Calculated properties

Formula & Space group & System & Theory & Remark & Result & measured \\
\hline
Pt5NiGe3 & Amm2 & at 9 GPa & DFT (r2SCAN) & - & calculated band gap 0.0 eV & - \\
gold silicide (Au$_5$Si) & C2/m, #12 & - & WC & doubtful: it includes the strain energy of another functional's geometry & formation energy 0.1 eV per atom & - \\
AlGaSSe$_2$ & Pmm2, #25 & - & hybrid DFT (HSE06) & - & formation energy -0.9 eV per atom & - \\
Mn$_2$Ag$_3$Al intermetallic & P4mm, #99 & - & DFT (PBEsol) & - & density 8.358 g/cm³; mean distance to the nearest neighbour 2.702 Å; lattice constant a 2.834 Å; lattice constant c 11.39 Å; mean distance from the Ag site to its 10 nearest neighbours 2.813 Å & - \\
RhNiCu3Al5 & P4mm & +2% biaxial strain in the (100) plane, other dimensions held & hybrid DFT (HSE06) & - & calculated band gap 0.0 eV & - \\
CoPt7 & Fm-3m & no spin & TM & - & density of states within about 0.4 eV of the Fermi level 1.722 states/eV per atom & - \\
BaPbNCl & Pmm2, #25 & - & TPSS & - & density of states within about 0.2 eV of the Fermi level 0.276 states/eV per atom; mean Fermi velocity 3.827 10⁵ m/s & - \\
GaNBr & C2/m, #12 & - & rVV10 & - & density 2.998 g/cm³; mean distance to the nearest neighbour 2.286 Å; lattice constant a 6.213 Å; lattice constant b 6.186 Å; lattice constant c 9.515 Å; β of the conventional cell 97.49 ° & - \\
ordered Ga$_{0.5}$Al$_{0.5}$As & P3m1, #156 & - & MACE-MPA-0 (machine-learned potential) & - & volume 24 Å³ per atom & - \\
MnCo intermetallic & Pm$\bar{3}$m, #221 & uniaxial [001] strain of +3% & PBEsol+SOC & - & magnetic moment 2.0 μB per atom & - \\
Pt$_2$Ni$_3$Pb$_4$ intermetallic & P3m1, #156 & at a pressure of 3 GPa & DFT (r2SCAN) & - & volume 19 Å³ per atom & - \\
Zr$_2$TiV$_6$Mn$_3$ intermetallic & Immm, #71 & uniaxial [001] strain of +0.5% & hybrid DFT (HSE06) & - & volume 14 Å³ per atom & - \\
silver chloride (Ag$_3$Cl$_5$) & C2/m, #12 & uniaxial [010] strain of +2% & DFT (r2SCAN) & - & lattice constant a 11.20 Å; lattice constant b 6.223 Å; lattice constant c 7.906 Å; density 4.223 g/cm³; mean distance to the nearest neighbour 2.458 Å; shortest distance from Ag to its first shell of neighbours 2.451 Å & - \\
IrCr$_2$SbO$_8$ & Cmmm, #65 & uniaxial [001] strain of +1.5% & DFT (r2SCAN) & doubtful & density of states within about 0.4 eV of the Fermi level 0.205 states/eV per atom; spin polarisation near the Fermi level 83.22 %; largest spin moment on one atom 2.663 μB; energy relative to the unstrained cell 2.865 meV/atom; uniaxial stress, positive in tension 6.030 GPa & - \\
RuCo2Pt5Ni2 & P2/m & - & SevenNet-0 (machine-learned potential) & - & shear modulus (Hill average) 62.56 GPa; Young's modulus (Hill average) 171.2 GPa; Poisson's ratio (Hill average) 0.368; longitudinal speed of sound in a polycrystal 4.349 km/s; transverse speed of sound in a polycrystal 1.985 km/s; elastic Debye temperature 278.2 K & - \\
AlB2-type chromium diboride & P6/mmm, #191 & (0001) plane strained biaxially by +3% & vdW-DF-cx & - & density of states within about 0.2 eV of the Fermi level 0.837 states/eV per atom; mean Fermi velocity 2.803 10⁵ m/s; spin polarisation near the Fermi level 38.58 %; largest spin moment on one atom 0.286 μB & unstrained CrB2 (hexagonal C32 (AlB2-type), P6/mmm): ordered moment = 0.5 μB (single crystal, for Cr, neutron scattering) \\
HfNbMoS6 & R3 & - & r²SCAN+SOC & not the ground state & magnetic moment 0.3 μB per atom & - \\
CoPtNiGa intermetallic & P4/nmm, #129 & - & PBEsol+SOC & - & calculated band gap 0.0 eV & - \\
Cs2AuCuTe2 & C2/m & - & DFT (PBEsol) & - & formation energy -0.6 eV per atom & - \\
ordered Y$_2$Hf$_{0.5}$Zr$_{1.5}$O$_7$ & R$\bar{3}$m, #166 & +3% (0001) biaxial strain, out-of-plane dimension fixed & PBE0@PBE & - & calculated band gap 5.6 eV & - \\
Ta$_3$Co$_3$Al$_2$ intermetallic & R32, #155 & - & DFT (LDA) & - & density of states within about 0.2 eV of the Fermi level 0.760 states/eV per atom & - \\
C54H58Si2 & P-1 & - & PBE0 & - & calculated band gap 1.7 eV & - \\
chromium gold selenide (Cr$_2$AuSe$_4$) & Fd$\bar{3}$m, #227 & parallel spin alignment & hybrid DFT (HSE06) & - & calculated band gap 0.0 eV & - \\
ReCoIn intermetallic & I4mm, #107 & - & DFT (PBEsol) & - & volume 15 Å³ per atom & - \\
ScAgAlSn intermetallic & Pmmm, #47 & - & SevenNet-l3i5 (machine-learned potential) & - & shear modulus (Hill average) 27.12 GPa; Young's modulus (Hill average) 72.82 GPa; Poisson's ratio (Hill average) 0.343; longitudinal speed of sound in a polycrystal 4.271 km/s; transverse speed of sound in a polycrystal 2.090 km/s; elastic Debye temperature 257.7 K & - \\
monoclinic yttrium oxide & C2/m, #12 & at a pressure of 5 GPa & hybrid DFT (HSE06) & - & onset of strong absorption (10 per μm) 6.579 eV; reflectance at 589 nm 10.59 %; refractive index at 589 nm 1.965; extinction coefficient at 589 nm 0.000; refractive index at 193 nm 2.499; extinction coefficient at 193 nm 0.080 & Y2O3 (B, C2/m) at ambient pressure: refractive index = 1.97 (at 589 nm) \\
europium strontium titanium oxide (EuSrTi$_2$O$_6$) & I$\bar{4}$2m, #121 & (001) plane strained biaxially by -0.75% & DFT (PBEsol) & - & magnetic moment 0.7 μB per atom & - \\
molybdenum copper oxide (Mo$_4$Cu$_3$O$_{12}$) & Im$\bar{3}$, #204 & - & BEEF-vdW & doubtful: it includes the strain energy of another functional's geometry & formation energy -1.6 eV per atom & - \\
ordered K$_{0.6}$Na$_{0.4}$Br & I4/mmm, #139 & - & DFT (PBEsol) & - & formation energy -1.8 eV per atom & - \\
yttrium pyrogermanate (Y$_2$Ge$_2$O$_7$) & C2/c, #15 & - & DFT (LDA) & doubtful: it includes the strain energy of another functional's geometry & formation energy -3.0 eV per atom & - \\
magnesium gadolinium oxide (MgGd$_3$O) & R$\bar{3}$m, #166 & - & DFT (r2SCAN) & - & elastic Debye temperature 275.8 K & - \\
Pb2MgZnSe4 & Pm & - & DFT (r2SCAN) & - & volume 31 Å³ per atom & - \\